Computed values

GGA-PBEsol predicts that 211 MAX phase Nb₂AlC (biaxial ε∥ = +2%, (11-20) plane) has a lattice constant a of 3.127 Å, a lattice constant c of 14.12 Å, a density of 6.348 g/cm³, a mean distance to the nearest neighbour of 2.355 Å, a shortest distance from Nb to its first shell of neighbours of 2.171 Å and a longest distance from Nb to its first shell of neighbours of 2.195 Å. Experimentally, unstrained Nb2AlC (MAX phase, P63/mmc) has a = 3.1, c = 13.8 Å. Experimentally, unstrained Nb2AlC (P63/mmc) has a density of 6.5 g/cm³ (theoretical density from lattice parameters).

r2SCAN+rVV10 predicts that KLaSn2O6 [P4/mmm] (+2% biaxial strain in the (110) plane, other dimensions held) (remark: doubtful) has a hole mass (harmonic mean over directions) of 1.821 m_e.

rSCAN gives PtCu₃Al₈ [C222] (remark: doubtful: it includes the strain energy of another functional's geometry) a formation energy of -0.30 eV/atom.

DFT-LDA gives In2PSb [P-4m2] (+1.2% shear strain between [100] and [001]) an energy relative to the unstrained cell of 0.432 meV/atom and a shear stress of 0.397 GPa.

r2SCAN meta-GGA predicts that Sr₃Hf₂SnO₉ [P-3m1] has an electron effective mass of 0.54 m_e.

HSEsol predicts that KNiPS₄ [P4₂/mnm] has a computed smallest direct gap of 2.924 eV.

PBE+D3(BJ) gives W₃ReS₂Se₆ [Pm] a volume of 19.0 Å³/atom.

vdW-DF-cx gives Pt₃TeSe₅ [P3m1] (remark: doubtful: it includes the strain energy of another functional's geometry) a formation energy of -0.37 eV/atom.

r2SCAN meta-GGA predicts that a sheet of ZrSn3S8 (+2.4% biaxial strain in its plane) has a mean distance to the nearest neighbour of 2.589 Å, a height between the outermost atoms of 2.893 Å, a shortest distance from Zr to its first shell of neighbours of 2.585 Å and a longest distance from Zr to its first shell of neighbours of 2.643 Å.

r2SCAN meta-GGA gives CdZnGa4O8 [F-43m] (+3% uniaxial strain along [001]) an energy relative to the unstrained cell of 3.490 meV/atom and a uniaxial stress, positive in tension of 3.475 GPa.

GGA-PBE gives CoNi₃Si₈ [Cmmm] (+3% axial strain in the [001] direction) a density of states within about 0.4 eV of the Fermi level of 0.223 states/eV per atom, an energy relative to the unstrained cell of 6.503 meV/atom and a uniaxial stress, positive in tension of 5.089 GPa.

GGA-PBEsol gives Fe [I4/mmm] a volume of 10.2 Å³/atom. Measurements on Fe (Im-3m) find a volume of 11.84 Å³/atom (diffraction).

DFT-LDA gives CaInAs [P6₃/mmc] (remark: without LO-TO splitting) a highest zone-center phonon of 229 cm-1.

HSE06 hybrid DFT gives ZnTe [F-43m] (+1.6% biaxial strain parallel to (001), zero out-of-plane strain) a computed smallest direct gap of 1.761 eV. In experiments on unstrained ZnTe (F-43m), the band gap is 2.3 eV (300 K).

GGA-PBE predicts that ordered PbSe₀.₅Te₀.₅ [Pm] (remark: doubtful) has a hole mass (harmonic mean over directions) of 0.149 m_e.

GGA-PBEsol gives ordered InTe₀.₅Se₀.₂₅S₀.₂₅ [Cm] a volume of 28.2 Å³/atom.